DFT results

* chalcopyrite AgAlS2 [I-42d]: B1WC theoretical minimum direct band gap 3.043 eV [experiment: band gap = 3.19 eV (single crystal, 300 K, thermoreflectance)]
* ScRbO2 [P6_3/mmc]: GGA-PBEsol theoretical minimum direct band gap 1.093 eV
* ThSF2 [Pmmn]: revM06 theoretical minimum direct band gap 5.885 eV
* SrAl4O7 (strontium dialuminate) [C2/c], +2% (001) biaxial strain: r²SCAN theoretical minimum direct band gap 4.229 eV [experiment: SrAl4O7 (C2/c): optical gap = 5.11 eV (powder, doped with 15% Dy3+, combustion synthesis, UV absorption)]
* BaAs [P-6m2], lattice fixed to that of BaSb: HSE theoretical minimum direct band gap 1.076 eV
* CuGaCl4 [I-4]: HSE theoretical minimum direct band gap 3.943 eV
* PNO [I2_12_12_1], (010) biaxial strain, ε∥ = +2%, ε⊥ = 0: DD-r2SCANH theoretical minimum direct band gap 8.821 eV
* Ba2Lu2O5 [P4/mmm], 4 GPa: PBEsol+D3(BJ) theoretical minimum direct band gap 2.063 eV
* scheelite-type YVO4 [I41/a], +2% uniaxial strain along [001]: HSE theoretical minimum direct band gap 4.421 eV [experiment: YVO4 (I41/amd): optical gap = 3.78 eV (at an unstated temperature, by optical absorption, on a single crystal)]
* YInSc2Ga2N6 [Cm]: HSE theoretical minimum direct band gap 2.816 eV, hole effective mass mh* harmonically averaged over directions 1.376 m0, GH 81.17 GPa, modulus of elasticity (Hill average) 204.4 GPa, isotropic Poisson ratio (VRH) 0.259, vL (polycrystal) 6.567 km s⁻¹
* wurtzite zinc telluride [P6_3mc], 1 GPa: HSEsol theoretical minimum direct band gap 2.227 eV [experiment: ZnTe (P63mc): band gap = 2.3 eV (nanostructure, micro-photoluminescence of single nanowires at room temperature)]
* La3NOS2 [C2/m], +1.5% shear deformation between [100] and [010]: DFT-LDA theoretical minimum direct band gap 1.853 eV